MgZn [Cmmm] / r²SCAN / wavelength at the reflectance minimum 520 nm / reflectivity at the dip 79 %
CsAlSi [P4/nmm, tetragonal] / r²SCAN+rVV10 / N_3p(E$_{F}$) of Al in states/(eV·Al atom) 0.052 / N_3p(E$_{F}$) of Si in states/(eV·Si atom) 0.35
C$_{6}$H$_{16}$B$_{10}$ [P$\bar{1}$, triclinic] / r²SCAN+rVV10 / C 2p orbital occupancy per atom 3.1 / DOS-weighted average of E − E$_{VBM}$ over occupied C 2p states -5.26 eV / H 1s orbital occupancy per atom 0.8 / DOS-weighted average of E − E$_{VBM}$ over occupied H 1s states -3.81 eV / B 2p orbital occupancy per atom 2.3 / DOS-weighted average of E − E$_{VBM}$ over occupied B 2p states -3.82 eV
Sc$_{8}$Si$_{3}$Te$_{4}$S [R$\bar{3}$m, rhombohedral] / r²SCAN / mean Bader charge on scandium atoms 1.59 e / mean Bader charge on silicon atoms -1.99 e / mean Bader charge on tellurium atoms -1.31 e / mean Bader charge on sulfur atoms -1.55 e
Zr3Ti3Au2 [Pmm2] / r²SCAN / bulk elastic modulus 129 GPa
potassium hexachlorotantalate(V) (KTaCl$_{6}$) [C2/c, monoclinic] / r²SCAN+rVV10 / B/G 2.04 / speed of sound (longitudinal) 2.82 km/s / v$_{t}$ 1.54 km/s / v$_{m}$ 1.71 km/s / Debye characteristic temperature 172 K / minimum lattice thermal conductivity 0.37 W/m·K
InHF [C2/m] / r²SCAN+rVV10 / (ρλ)_max (worst transport axis) 200 ×10⁻¹⁶ Ω m²
Rb$_{2}$TlMg$_{2}$Br$_{7}$ [I4/mmm, tetragonal] / r²SCAN+rVV10 / Rb 4p orbital occupancy per atom 6.0 / DOS-weighted average of E − E$_{VBM}$ over occupied Rb 4p states -9.33 eV / Tl 6s orbital occupancy per atom 2.0 / DOS-weighted average of E − E$_{VBM}$ over occupied Tl 6s states -3.34 eV / Tl 6p orbital occupancy per atom 0.7 / Br 4p orbital occupancy per atom 5.7
Mn$_{5}$SiB$_{2}$ [I4/mcm, tetragonal] / r²SCAN / computed energy gap 0.00 eV [lab value: band gap 0 eV (metallic, no gap)]
RbGa$_{2}$P$_{5}$O$_{16}$ [Pc, monoclinic] / r²SCAN / distance to the convex hull 0.0 meV per atom / energy of cohesion 5.21 eV atom⁻¹ / density ρ 3.27 g/cm³
MnGa$_{2}$Se$_{2}$S$_{2}$ [C2, monoclinic] / r²SCAN / effective mass of holes at 15° to the c-axis 1.8 mₑ / hole effective mass along the b axis 2.1 mₑ / hole effective mass m$_{h}$* at 15° from the (100) normal 3.4 mₑ
CoSnSe$_{3}$ [P2$_{1}$/m, monoclinic] / r²SCAN+rVV10 / shortest Co–Se distance 2.42 Å / shortest Sn–Se distance 2.63 Å
PdPtAu$_{4}$ [Amm2, orthorhombic] / r²SCAN / interband ε$_{2}$ at 0.5 eV 34 / interband ε$_{2}$ at 0.75 eV 27 / interband ε$_{2}$ at 1 eV 27 / interband ε$_{2}$ at 1.25 eV 25 / interband ε$_{2}$ at 1.5 eV 21 / interband ε$_{2}$ at 2 eV 15
KYFeCl$_{6}$ [C2, monoclinic] / r²SCAN+U+rVV10 / valence-band hole effective mass at an angle of 5° to a 13 mₑ / hole effective mass at 5 degrees from the direction perpendicular to the ab plane 24 mₑ
tantala (Ta$_{2}$O$_{5}$) [Cm, monoclinic] / r²SCAN / single-crystal elastic constant C46 6.6 GPa
NiSO$_{4}$·H$_{2}$O [C2/c, monoclinic] / r²SCAN+U shifted to the HSE06 gap / n$_{∞}$ 1.66 / ion-clamped dielectric constant 2.74 / 589 nm refractive index 1.67 / optical anisotropy Δn in the long-wavelength limit 0.059 / 589 nm birefringence 0.061 / Abbe value 67